- ordered Mg0.5Hg0.5Se [No. 122]: HSE06 computed least direct gap 1.69 eV
- Y2SiTe [No. 166], (10-17) surface: r2SCAN+rVV10 surface energy 1.0 J/m²
- hexagonal tantalum disilicide, (10-11) surface: the study of adsorption in HSE06 (starting from r2SCAN's structures) adsorption energy of H by HSE06 -0.195 eV
- InSbTe [Pnma]: r2SCAN+rVV10 bulk modulus 25 GPa
- SrLa2SnO6 [R-3]: HSE06 computed least direct gap 5.89 eV, density 6.16 g/cm³, energy above competing phases 72 meV/atom
- ErAsSe [Pnma]: vdW-DF3-opt2 (remark: 4f moments left out) magnetic moment 0.0 μB per atom
- BaPtIn2 [No. 63], (130) surface: r2SCAN surface energy 0.7 J/m²
- RuIrO4 [No. 65], species: O2: r2SCAN energy to give off O2 2.89 eV per molecule, mass that the first step gives off as O2 4.5 %
- Ba16Zr3Ti12WO48 [No. 160]: r2SCANh (remark: the magnetic order is undecided) largest atomic moment 0.69 μB, magnetisation 0.02 T
- tetragonal calcium tungstate: r2SCAN+rVV10 bulk modulus 90 GPa; vs lab value: bulk modulus 78 GPa
- ordered Ba1.875Sr0.125CuO3 [No. 5]: r2SCAN+U formation energy -2.2 eV per atom
- Hf3Ge [No. 86], (110) surface: the study of adsorption in BEEF-vdW (on RPBE's structures) spread of the adsorption energy of H over BEEF-vdW's ensemble 0.09 eV
- Ag2HgSnTe3S [No. 8], neutral missing tellurium atom (V(Te)), tellurium-rich environment: r2SCAN+rVV10 formation energy 1.3 eV
- Cu2MoO4 [No. 2]: r2SCAN shear modulus 24 GPa, Young's modulus 64 GPa
- Na3ZnSb3 [No. 12], (20-1) surface: r2SCAN (remark: on (20−1), O next to Na and Zn, H to Na and Sb) barrier to splitting adsorbed H2O in r2SCAN 0.90 eV, barrier to splitting gaseous H2O in r2SCAN 0.29 eV, transition-state energy for splitting H2O in r2SCAN 0.286 eV
- wurtzite-derived zinc antimony nitride: HSE06 computed least direct gap 1.51 eV, computed band gap with spin-orbit coupling 1.51 eV; vs lab value: Zn2SbN3 (alloy, P63mc): band gap 1.55 eV (film, 4.25 K, near-band-edge photoluminescence)
- LuZr2N3 [Immm]: r2SCAN volume 12 Å³ per atom
- half-Heusler TaRuSb: HSE06 computed least direct gap 2.61 eV, computed band gap with spin-orbit coupling 1.27 eV
- Y2Ni12Si7 [No. 174]: r2SCAN magnetic moment 0.0 μB per atom
- CaPbTi2O6 [Amm2]: r2SCAN+U computed least direct gap 2.95 eV
- Ho8Cu8HgPb7 [Fmm2]: r2SCAN formation energy -0.4 eV per atom
- CaZnSn [No. 186], (0001) surface: r2SCAN surface energy 0.8 J/m²
- tetragonal Sr2CaWO6, (110) surface: band alignment in G0W0 (on r2SCAN's bands) (remark: from the mean of two faces 0.9 eV apart; about 1.2 eV more on a face of like energy; the crystal distorts in a learned potential) ionisation energy by G0W0 at the most stable face 6.74 eV, electron affinity by G0W0 1.63 eV
- NiWO4 (nickel tungstate) [No. 13], neutral missing tungsten atom (V(W)), tungsten-rich environment: r2SCAN+U formation energy 12.9 eV